Calculations on a trigonal LiRh3Ge6(10-12) slab [No. 164] with r²SCAN yield a surface energy of 0.8 J/m2. With r²SCAN, we obtain for Sr2CaTi3Pd6Sb6 [P-3m1] (remark: the magnetic order is undecided) a largest atomic moment of 0.91 μB, a magnetisation of 0.10 T, a size of the spin polarisation at Fermi level of 15 % and a lead of parallel spins over the best other order of 0.0 meV per magnetic atom. Calculations on cubic Cr3Ga [No. 225] with r²SCAN yield a volume of 14 Å³/atom. As measured, Cr3Ga (Pm-3n) has a volume of 12.58 Å³/atom (diffraction). Calculations on Ta2Os3IrZn2 [Pn-3m] (gap: HSE06) with r2SCAN, with independent particles yield a thickness for an optical density of 3 at 193 nm of 40 nm, a film's refractive index n at 193 nm of 1.52 and a film's extinction coefficient k at 193 nm of 2.70. With r²SCAN, we obtain for a baddeleyite-type TaON(112) slab a surface energy of 1.7 J/m2. With HSE06, we obtain for rhombohedral Sr4Mg2B3C9O15N9 [No. 146] a formation energy of -1.6 eV/atom. With Boltzmann equation in PET-MAD, on a structure that the potential relaxed and DFT didn't, we obtain for rhombohedral KYMg2S4 [No. 166] (temperature: 300) a share of the lattice thermal conductivity that is tunnelling between modes at 300 K by the Boltzmann equation in a learned potential of 1.59 %, a share of the heat-carrying phonons' scattering that is by four-phonon collisions at 300 K by the Boltzmann equation in a learned potential of 10.2 %, a free path beyond which half of the heat is carried at 300 K by the Boltzmann equation in a learned potential of 30.7 nm, a lattice thermal conductivity along a at 300 K by the Boltzmann equation in a learned potential of 10.52 W/(m K), a lattice thermal conductivity along b at 300 K by the Boltzmann equation in a learned potential of 10.52 W/(m K) and a lattice thermal conductivity along c at 300 K by the Boltzmann equation in a learned potential of 2.90 W/(m K). Calculations on tetragonal SrMgBiH [No. 129] (element: H) with r2SCAN, harmonic yield a lowest optical phonon at Γ (negative if imaginary) by r2SCAN of 67 cm⁻¹, a highest phonon at Γ without the LO shift by r2SCAN of 786 cm⁻¹, a lowest phonon among the waves that double the cell (negative if imaginary) by r2SCAN of 34 cm⁻¹, a most imaginary phonon (negative, or 0 if there is none) by r2SCAN of 0 cm⁻¹, a top of the phonon spectrum by r2SCAN of 883 cm⁻¹ and a mean phonon frequency by r2SCAN of 286 cm⁻¹. With r²SCAN, we obtain for an orthorhombic TiPdPb(001) slab [No. 42] (remark: may be polar) a surface energy of 1.3 J/m2. Calculations on the (101) surface of BaSiC [P2] with r²SCAN (remark: may be polar) yield a surface energy of 0.5 J/m2. Calculations on hexagonal Mg2IrSn [No. 194] with r²SCAN yield a volume of 19 Å³/atom. Calculations on rhombohedral Bi2MgTe4 [No. 166] with phonons at Γ and the response to a field (r2SCAN+rVV10) yield a static permittivity, as AMSET was given it of 48.5 and a polar phonon's effective energy of 18 meV. Calculations on GaSi4As [P212121] with r2SCANh yield a formation energy of 0.0 eV/atom. Calculations on Li3BO [R-3m] with r²SCAN yield a bulk modulus of 48 GPa. With r2SCAN+rVV10, we obtain for Cs7Tl6In5 [R3c] a density of 5.25 g/cm³, an energy above competing phases of 51 meV/atom and a cohesive energy of 2.04 eV/atom. With r²SCAN, we obtain for PaNb3O6 [R-3] a formation energy of -2.8 eV/atom. Calculations on orthorhombic AgC4N3 [No. 46] with r2SCAN+rVV10 yield a shear modulus of 4 GPa and a Young's modulus of 12 GPa. With r²SCAN, we obtain for a tetragonal TiV2O6(100) slab [No. 136] a work function of 5.6 eV. With r2SCAN+rVV10, we obtain for tetragonal CuMgCdInTe4 [No. 82] a formation energy of -0.5 eV/atom. With r2SCAN+rVV10, we obtain for rhombohedral MgGa2Se2S2 [No. 166] a density of 4.07 g/cm³, an energy above competing phases of -12 meV/atom and a cohesive energy of 3.82 eV/atom. With TASK, we obtain for half-Heusler TaCoSn [No. 216] a calculated band gap of 1.4 eV. Calculations on tetragonal HfVSi [No. 129] with r²SCAN yield a formation energy of -0.8 eV/atom. With r2SCAN+rVV10, we obtain for tetragonal CaHf3S6 [No. 141] a shear modulus of 43 GPa and a Young's modulus of 106 GPa. Calculations on a tetragonal Cu2MnGe(111) slab [No. 139] with r²SCAN yield a surface energy of 1.1 J/m2. Calculations on orthorhombic Ni3Be2Si4 [No. 44] with r²SCAN yield a resistivity at 300 K of a square wire 8 nm wide in r2SCAN of 21.2 μΩ cm. Calculations on θ-Al2O3 with r²SCAN yield a bulk modulus of 205 GPa. In experiments on Al2O3 (phase not stated), the bulk modulus is 254 GPa (298 K, adiabatic). With DD-RSH-CAM with spin-orbit coupling, we obtain for beta-NbON a calculated excess of the least direct gap over the band gap by DD-RSH-CAM of 0.14 eV. With r²SCAN, we obtain for orthorhombic SrTa2Si4O14 [No. 38] a magnetic moment of 0.0 μB/atom. Calculations on tetragonal InOBr [No. 87] with DD-r2SCANH with spin-orbit coupling yield a calculated band gap of 3.7 eV. Calculations on tetragonal LiPdH2 [No. 123] (no spin) with r²SCAN yield a volume of 9 Å³/atom. With r²SCAN, we obtain for Sc3SiCl3 [I4132] a density of 3.00 g/cm³, an energy above competing phases of 47 meV/atom, a cohesive energy of 4.63 eV/atom and a states at Fermi level of 0.37 per eV per atom. Calculations on triclinic Ir4Ge3As2Se3 [No. 1] with r2SCAN+rVV10 yield a density of 10.67 g/cm³, an energy above competing phases of 8 meV/atom and a cohesive energy of 5.25 eV/atom.